DFT results

At the GGA-PBE level, ZnB₁₂O₁₄(OH)₁₀ (space group P2₁/c, no. 14) shows a volume of 9.3 Å³ per atom. When ZnB12O14(OH)10 (P21/c) is measured, the volume is 8.94 Å³/atom (296 K, diffraction).
According to vdW-DF-cx, silver chromate (space group Pnma, no. 62) has a volume of 13.5 Å³ per atom. Measurements on it find a volume of 13.99 Å³/atom (diffraction).